According to r²SCAN, CaAg₂Se₄ (space group I4₁/a, no. 88) (P = 2 GPa) has a volume of 24 Å³ per atom.
According to r²SCAN, SrMg₂Pt (space group Cmcm, no. 63) has a volume of 25 Å³ per atom.
According to r²SCAN, MgBeZn₂Te₄ (space group P3m1, no. 156) has a volume of 28 Å³ per atom.
According to r²SCAN+D3(BJ), ordered In₀.₆₂₅Ga₀.₃₇₅Te₀.₅Se₀.₅ (space group P3m1, no. 156) (P = 6 GPa) has a volume of 27 Å³ per atom.
According to PET-OMat-S (machine-learned potential), Cd₂HgS₃ (space group Cc, no. 9) has a volume of 26 Å³ per atom.
According to MEAM (force field), MnFe6Co (space group Pmm2) has a volume of 12 Å³ per atom.
According to PBEsol, Mn₂TiS₄ (space group Cm, no. 8) ((001) biaxial strain, ε = -1.6%) has a volume of 14 Å³ per atom.
At the CHGNet 0.3.0 (machine-learned potential) level, Gd₂B₃C₂ (space group Cmmm, no. 65) (uniaxial [001] strain of -0.75%) shows a volume of 12 Å³ per atom.
At the MACE-MPA-0 (machine-learned potential) level, Ta₂NbRe₄ (space group C2/m, no. 12) shows a volume of 16 Å³ per atom.
According to HISS, Ca₃ZnO (space group Pm-3m, no. 221) ((110) biaxial strain, ε = -2%) has a volume of 22 Å³ per atom.
According to PBEsol, SnSi₄O₉ (space group C2, no. 5) (P = 1.5 GPa) has a volume of 11 Å³ per atom.
According to PBEsol, In₂Ga₅PSb₆ (space group R3m, no. 160) (uniaxial [0001] strain of +3.6%) has a volume of 30 Å³ per atom.
At the SevenNet-0 (machine-learned potential) level, RbEuSe₂ (space group R-3m, no. 166) shows a volume of 33 Å³ per atom.
At the PBEsol level, Li₂CdSiTe₄ (space group I-42m, no. 121) shows a volume of 30 Å³ per atom.
According to r²SCAN, In₃NAs₂ (space group P3m1, no. 156) (P = 3 GPa) has a volume of 23 Å³ per atom.
At the EAM (force field) level, Ta₅Pd₂ (space group I4/mmm, no. 139) shows a volume of 18 Å³ per atom.
At the TPSS level, magnesium germanium nitride (MgGeN₂) (space group Cm, no. 8) shows a volume of 12 Å³ per atom.
According to HSE06, Ga₂Sn₄BiAs (space group Aem2, no. 39) ((001) biaxial strain, ε = +3.6%) has a volume of 33 Å³ per atom.
Experiment gives unstrained Co2B (I4/mcm) a volume of 8.85 Å³/atom (diffraction). At the LDA level, dicobalt boride (Co₂B) (space group I4/mcm, no. 140) ((001) biaxial strain, ε = +1.2%) shows a volume of 8 Å³ per atom.
According to rev-vdW-DF2, ZrTiSnS₆ (space group R-3, no. 148) (R-3 configuration, 100% heteroatomic pairs) has a volume of 22 Å³ per atom.
At the PBEsol level, NpC₆ (space group P4/mmm, no. 123) (remark: not the ground state) shows a volume of 9 Å³ per atom.
At the rev-vdW-DF2 level, ordered SnS₁.₂₅Te₀.₇₅ (space group P3m1, no. 156) (uniaxial [1-100] strain of -1%) shows a volume of 26 Å³ per atom.
According to r²SCAN, Nb2Os3Sn2 (space group R3m) (-1% uniaxial strain along [0001]) has a volume of 18 Å³ per atom.
At the MACE-MPA-0 (machine-learned potential) level, Fe₃Se (space group Cmcm, no. 63) shows a volume of 13 Å³ per atom.
At the optPBE-vdW level, Co₃Zn₂Ge (space group P-3m1, no. 164) shows a volume of 12 Å³ per atom.
At the r²SCAN+rVV10 level, Ba₂NiCu₃Si₂ (space group P3m1, no. 156) shows a volume of 21 Å³ per atom.
At the PBEsol level, HfTiFe3Sb2 (space group P1) shows a volume of 15 Å³ per atom.
At the HSE06 level, Ba₂PtCu (space group R3m, no. 160) ((0001) biaxial strain, ε = -2.25%) shows a volume of 36 Å³ per atom.
At the PET-MAD-S 1.6 (machine-learned potential) level, Nb2Co3Al3 (space group P4mm) (+2.25% uniaxial strain along [110]) shows a volume of 14 Å³ per atom.
As measured, SiO2 (P3121) has a volume of 12.58 Å³/atom (diffraction). According to BEEF-vdW, beta-cristobalite silica (space group I-42d, no. 122) has a volume of 15 Å³ per atom.
According to r²SCAN, InGaAl3Sb5 (space group Cm) has a volume of 30 Å³ per atom.
According to LDA, indium selenide bromide (InSeBr) (space group P3m1, no. 156) has a volume of 26 Å³ per atom.